Computed values

crystal; space group; case; theory; remark; result; observed
NiCu₂Ir₂; R3̄m; constrained to the Ir₂Cu₂Pd lattice; PBEsol; -; net magnetic moment μ 0.06 Bohr magnetons per atom; -
MgZr2O5; Cmcm; -; r2SCAN+D3(BJ)-ATM; -; average electron effective mass 1.57 m₀; -
Cu₃Ir; P6̄m2; -; MACE-MPA-0 (machine-learned potential); without LO-TO splitting; ω_max(Γ) 225 cm-1; -
MnP-type ZrTe; -; -; HISS; -; volume per atom 24.2 Å³/atom; volume 24.20 Å³/atom (293 K, diffraction)
HfSi₂GeO₈; Cmm2; -; HSE06; -; calculated band-gap energy 4.65 eV; -
Sr; Fm3̄m; -; r2SCAN; -; volume per atom 56.6 Å³/atom; volume 56.32 Å³/atom (diffraction)
AgLa; Pm3̄m; constrained to the LaIn lattice; PBEsol; -; bulk resistivity at room temperature 40.7 micro-ohm cm; unstrained AgLa (cubic, Pm-3m): resistivity 40 μΩ cm (298 K, approximate value)
Al₂ZnCu₃; P4/mmm; -; HISS; -; calculated band-gap energy 0.00 eV; -
Ga₂ZnSe₂S₂; C2; -; PBEsol; -; "polycrystalline longitudinal sound velocity 4.282 km s⁻¹; speed of sound (shear waves, polycrystal) 2.462 km s⁻¹; ΘD (elastic) 291.3 K"; -
InYLi₂SeS₃; Pm; -; r2SCAN; -; calculated band-gap energy 1.43 eV; -
PdV₃; Cmmm; -; PBEsol+DMFT; -; "largest local d moment surviving at long times in the paramagnet 0.322 μB; highest instantaneous on-site magnetic moment of the d electrons 1.958 μB; QP mass enhancement 1.319"; -
K₃Rb₃OTe₂; Fmm2; -; HSE06; -; E_form -1.06 eV atom⁻¹; -